crystal; symmetry; system; method; remark; result; experiment
rhombohedral ZnGaAsS; R3m, no. 160; Li-on-Zn substitution (LiZn); the study of a defect (r2SCAN, against HSE06's band edges); -; dopant formation energy ΔE_f at E_F = E_VBM + E_g/2 -0.19 eV; -
Ru5Ir; P-62m; -; r2SCAN meta-GGA; -; "D_calc 14.19 g/cm^3; E_compound − E_competing phases 0 meV per atom; E_coh per atom 6.47 eV atom⁻¹; total DOS at the Fermi energy 0.72 per eV per atom"; -
TiNb2N; P4/nmm; -; r2SCAN meta-GGA; -; atomic volume 14.1 Å³ per atom; -
orthorhombic Tb2MgNi2Cd2(061) surface; Cmmm, no. 65; treated as non-magnetic; r2SCAN meta-GGA; -; work function 3.49 eV; -
M-type gadolinium orthotantalate; -; -; HSE06 hybrid DFT; -; theoretical bandgap energy 5.73 eV; -
monoclinic Ba2GaGeP; P2_1/m, no. 11; -; r2SCAN meta-GGA; -; "D_calc 4.59 g/cm^3; E_compound − E_competing phases 41 meV per atom; E_coh per atom 3.70 eV atom⁻¹"; -
monoclinic Ca2VO3; C2/m, no. 12; -; r2SCAN+U; -; magnetic moment per atom 0.00 μ_B/atom; -
NaLuTi2O6; Pmn21; -; derived from HSE06, and from the study of self-trapping (r2SCAN, with the carrier's self-interaction removed), with any spin-orbit correction; -; theoretical separation of the self-trapped hole level from the CBM (any SOC correction included in the gap) 2.53 eV; -
orthorhombic BaBiO(BO3); Pnma, no. 62; (201) surface plane; r2SCAN meta-GGA; -; E_surf 0.40 J/m²; -
cubic FeIr7; Fm-3m, no. 225; -; r2SCAN meta-GGA; -; atomic volume 14.0 Å³ per atom; -
rhombohedral Hf3Fe8Ga(10-11) surface; R3m, no. 160; -; r2SCAN meta-GGA; -; E_surf 2.31 J/m²; -
Hg3BeTe4; P-43m; (310) surface; r2SCAN+rVV10; perhaps lowered by a distortion; E_surf 0.33 J/m²; -
tetragonal Ag2HgSiTe4; I-42m, no. 121; -; PBEsol-1/2; -; difference between the minimum direct gap and the fundamental gap in PBEsol-1/2 0.00 eV; -
hexagonal ErMgAu; P-62m, no. 189; -; r2SCAN meta-GGA; -; "D_calc 9.79 g/cm^3; E_compound − E_competing phases -40 meV per atom; total DOS at the Fermi energy 0.66 per eV per atom"; -
D03 Fe3Ga; Fm-3m; (110) surface; RPBE; -; "H adsorption energy (RPBE) -0.61 eV; RPBE-calculated adsorption energy E_ads for CH3 0.66 eV; ΔE_H* − ΔE_CH3* from RPBE -1.27 eV"; -
Al35As36P; P-3m1; -; r2SCAN meta-GGA; -; atomic volume 18.1 Å³ per atom; -
B2 LuZn; -; -; r2SCAN meta-GGA; -; "G-modulus 46 GPa; Young's modulus 114 GPa"; -
monoclinic potassium hexabromostannate(IV); -; -; the study of doping limits (r2SCAN, against HSE06's band edges); -; n-type Fermi-level pinning position below the conduction band edge -0.16 eV; -
tetragonal Nb4NiSi; P4/mcc, no. 124; -; r2SCAN meta-GGA; -; formation energy per atom -0.40 eV atom⁻¹; -
Cr3MnAl2; P4mm; -; r2SCAN meta-GGA; -; "D_calc 5.37 g/cm^3; E_compound − E_competing phases 49 meV per atom; E_coh per atom 3.63 eV atom⁻¹; total DOS at the Fermi energy 0.44 per eV per atom"; -
perovskite CaCrO3; -; -; HSE06 hybrid DFT; -; theoretical min. direct gap 2.16 eV; -
tetragonal bismuth copper oxysulfide (BiCuOS); P4/nmm, no. 129; -; r2SCAN meta-GGA; -; bulk modulus 95 GPa; -
tetragonal Sc4TiN4; I4/m, no. 87; -; r2SCAN+rVV10; -; "D_calc 4.28 g/cm^3; E_compound − E_competing phases 69 meV per atom; E_coh per atom 6.50 eV atom⁻¹; total DOS at the Fermi energy 0.34 per eV per atom"; -
orthorhombic silver(I) tricyanomethanide (AgC4N3); Ima2, no. 46; -; r2SCAN+rVV10; -; atomic volume 14.8 Å³ per atom; -
cubic Lu2MnS4; Fd-3m, no. 227; -; r2SCAN meta-GGA; -; atomic volume 23.1 Å³ per atom; volume = 23.26 Å³/atom (diffraction)
monoclinic Sb3O2F5; P2/c, no. 13; -; r2SCAN+rVV10; -; "depth of the hole polaron level 2.53 eV; self-trapping energy E_ST of a hole 1.04 eV"; -
K2Tc3S6; C2/c; -; HSE06 hybrid DFT; -; "theoretical min. direct gap 1.75 eV; theoretical band gap including spin-orbit coupling 1.74 eV"; -
cubic potassium silicofluoride; Fm-3m, no. 225; -; G₀W₀@r2SCAN; -; "theoretical minimum direct band gap (G0W0+SOC) 13.15 eV; theoretical G₀W₀+SOC gap difference E_g(direct) − E_g(fundamental) 0.00 eV"; -
Hf4ZrN5; I4/m; -; DFT (PBEsol); -; "D_calc 12.66 g/cm^3; E_compound − E_competing phases 22 meV per atom; total DOS at the Fermi energy 0.31 per eV per atom"; -
monoclinic (NS2)8(AsF6)7(PF6); C2/m, no. 12; -; rev-vdW-DF2; -; formation energy per atom -1.49 eV atom⁻¹; -
Sc6RuBi2; P-62m; -; r2SCAN meta-GGA; the magnetic order is undecided; "maximum magnetic moment on an individual atom 0.19 μB; magnetization 0.04 T; absolute DOS spin polarization at E_F 28 %; FM stabilisation energy against the most favourable competing order -5 meV per magnetic atom"; -
rhombohedral Sc5O2(0001) surface; R-3m, no. 166; -; r2SCAN meta-GGA; on (0001), next to Sc; "r²SCAN barrier height E_b for dissociative chemisorption of gaseous CH4 0.661 eV; E_TS(CH4 dissociation, r²SCAN) 0.66 eV; final-state energy for CH4 dissociation onto adjacent sites (r2SCAN) -1.29 eV"; -